When Mg (P63/mmc) is measured, the volume is 23.24 Å³/atom (diffraction). According to BLYP, hcp Mg (space group P63/mmc) has an atomic volume of 23.4 Å³ per atom.

As measured, CaPtO3 (Cmcm) has a volume of 11.40 Å³/atom (diffraction). According to LDA, CaPtO3 (space group Cmcm) has an atomic volume of 10.9 Å³ per atom.

According to HSEsol, CoPS3 (cobalt phosphorus trisulfide) (space group C2/m, monoclinic) has a computed smallest valence-to-conduction band separation at the same k-point of 2.68 eV.

At the revTPSS level, AlCNb2 MAX phase (space group P6_3/mmc, hexagonal) shows an atomic volume of 14.4 Å³ per atom.

According to revPBE+D3, B6LaNi12 (space group Cmc2_1, orthorhombic) has a formation energy from the elements of -0.41 eV per atom.

In experiments on HoRh2 (Fd-3m), the volume is 17.06 Å³/atom (diffraction). According to vdW-DF-cx, C15 HoRh2 has an atomic volume of 17.0 Å³ per atom.

Experiment gives MoC (hexagonal) a Poisson's ratio of 0.204. At the revTPSS level, gamma'-molybdenum monocarbide shows an isotropic shear modulus of 139 GPa, a polycrystalline Young's modulus E of 369 GPa, a ν (polycrystalline) of 0.324, an elastic constant C11 of 517 GPa, an elastic constant C12 of 173 GPa and an elastic constant C13 of 330 GPa.

At the r²SCAN+D4 level, pyrophanite (manganese titanate) shows a computed smallest valence-to-conduction band separation at the same k-point of 1.97 eV.